{"compound": "triclinic Ag4Ta7SbF48", "space_group": "P1", "method": "HSE06", "bandgap calculated with spin–orbit coupling (SOC) [eV]": 3.10}
{"compound": "cubic Sc3Ni6Ge2", "space_group": "Im-3m", "method": "r²SCAN", "transport spin polarization (negative if minority spins dominate) [%]": 0.00, "lowest Drude plasma frequency in any crystal direction [eV]": 1.68, "maximum plasma frequency over all directions [eV]": 1.68, "ρλ product [10⁻¹⁶ Ω m²]": 32.1, "resistivity–mean free path product along the most favorable axis [10⁻¹⁶ Ω m²]": 32.1, "(ρλ)_max (worst axis) [10⁻¹⁶ Ω m²]": 32.1}
{"compound": "(103) tetragonal La2Cu5Ga3 surface", "space_group": "P4mm", "method": "r²SCAN", "E_surf [J m⁻²]": 1.1}
{"compound": "monoclinic Ga7Nb8BO32", "space_group": "Cm", "method": "r²SCANh", "theoretical band gap [eV]": 4.5}
{"compound": "monoclinic Ti2TaC2", "space_group": "C2/c", "method": "r²SCAN", "shear elastic modulus [GPa]": 137, "modulus of elasticity [GPa]": 335}
{"compound": "(201) monoclinic Sb3Se4 surface", "space_group": "C2/m", "method": "r²SCAN+rVV10", "E_surf [J m⁻²]": 0.1}
{"compound": "(310) cubic Ti3SnO surface", "space_group": "Pm-3m", "method": "r²SCAN", "E_surf [J m⁻²]": 1.4}
{"compound": "(0001) hexagonal ScMgIn surface", "space_group": "P6_3/mmc", "method": "r²SCAN", "electron work function [eV]": 3.7}
{"compound": "tetragonal LaZrRh", "space_group": "P4/nmm", "method": "r²SCAN+rVV10", "K0 [GPa]": 90}
{"compound": "orthorhombic Rb2SiAs2", "space_group": "Ibam", "method": "r²SCAN", "minimum anti-site pair energy [eV]": 2.50}
{"compound": "Er2CO", "space_group": "C2/c", "method": "r²SCAN", "ρ [g/cm3]": 10.31, "energy above the lowest-energy combination of other phases [meV/atom]": -55}
{"compound": "hexagonal CeNi4Zn", "space_group": "P-6m2", "method": "r²SCAN", "atomic volume [Å3/atom]": 14}
{"compound": "Zr5Ge3", "space_group": "P63/mcm", "method": "r²SCAN+rVV10", "Wulff-shape surface energy Σγ_hkl A_hkl/ΣA_hkl [J m⁻²]": 2.071, "relative area of the most exposed facet family in the Wulff construction [%]": 36, "equilibrium morphology flatness": 1.1, "Wulff shape elongation": 1, "sphericity of the Wulff shape": 0.96, "nanoparticle formation energy (size 5 nm) [eV/atom]": -0.580}
{"compound": "cubic Ti8ON7", "space_group": "Fm-3m", "method": "r²SCAN", "ρ [g/cm3]": 5.41, "energy above the lowest-energy combination of other phases [meV/atom]": 2, "cohesion energy [eV/atom]": 6.66, "DOS at the Fermi level [per eV per atom]": 0.39}
{"compound": "LaAgSi2", "space_group": "Cmcm", "system": "(131) surface", "method": "PBEsol", "electron work function [eV]": 4.1}
{"compound": "orthorhombic Fe2CuGe2", "space_group": "Pmma", "system": "compare: mixture", "method": "PBEsol against the same mixture relaxed again", "energy above the competing phase assemblage at the GGA-PBEsol level [meV/atom]": -97}
{"compound": "trigonal Mn2In2Ge", "space_group": "P-3m1", "method": "r²SCAN", "minimum anti-site pair energy [eV]": 0.40}
{"compound": "tetragonal FePd7", "space_group": "I4/mmm", "method": "r²SCAN", "maximum on-site magnetic moment [Bohr magnetons]": 3.59, "μ_0M_s [T]": 0.57, "magnitude of the spin polarisation P at the Fermi energy [%]": 59, "energy gain of the FM state over the most stable alternative spin configuration [meV per magnetic atom]": 46}
{"compound": "rhombohedral Bi2Se3", "space_group": "R-3m", "method": "HSE06+D3", "ΔEf [eV/atom]": -0.4, "experimental value": "formation enthalpy = -139.6 kJ/mol (powder, 298 K, EMF of concentration cells)"}
{"compound": "MoPt3Si4", "space_group": "Pnma", "system": "(210) surface", "method": "PBEsol", "E_surf [J m⁻²]": 2.0}
{"compound": "(20-21) hexagonal BaAg3Zn2 surface", "space_group": "P6/mmm", "method": "r²SCAN+rVV10", "electron work function [eV]": 3.2}
{"compound": "rhombohedral Ga7Te10", "space_group": "R32", "method": "r²SCAN", "magnetization M [μB/atom]": 0.0}
{"compound": "cubic Tl3NbSe4", "space_group": "I-43m", "method": "r²SCAN+rVV10", "atomic volume [Å3/atom]": 30}
{"compound": "tetragonal Co2B", "space_group": "I4/mcm", "method": "r²SCAN", "ρ [g/cm3]": 8.29, "energy above the lowest-energy combination of other phases [meV/atom]": 11, "cohesion energy [eV/atom]": 5.40, "DOS at the Fermi level [per eV per atom]": 0.41, "experimental value": "density = 8.048 g/cm³ (X-ray)"}
{"compound": "tetragonal Er5P4S", "space_group": "I4/m", "method": "r²SCAN", "remark": "100% if the elements aren't told apart", "relative area of the most exposed facet family in the Wulff construction [%]": 67}
{"compound": "tetragonal Be8Cd7PbSn16P32", "space_group": "P-4", "method": "r²SCANh", "ΔEf [eV/atom]": -0.2}
{"compound": "(116) tetragonal LiSc4Pt3 surface", "space_group": "I4/mmm", "method": "r²SCAN", "E_surf [J m⁻²]": 1.4}
{"compound": "cubic Mg26SnSe27", "space_group": "Fm-3m", "method": "r²SCANh", "ΔEf [eV/atom]": -1.4}
{"compound": "β-Al2Te3", "space_group": "P21/c", "method": "r²SCAN+rVV10", "K0 [GPa]": 18}
{"compound": "tetragonal ZnBeTe2", "space_group": "P-4m2", "method": "r²SCAN", "theoretical band gap [eV]": 2.1}
{"compound": "(111) orthorhombic Cs2P3 surface", "space_group": "Fmmm", "method": "r²SCAN+rVV10", "E_vac − E_VBM [eV]": 2.6}
{"compound": "rhombohedral MgC2Se2O6F6", "space_group": "R-3", "method": "HSE06+D3", "theoretical minimum direct band gap [eV]": 6.39, "bandgap calculated with spin–orbit coupling (SOC) [eV]": 6.39, "ρ [g/cm3]": 2.81, "energy above the lowest-energy combination of other phases [meV/atom]": 436}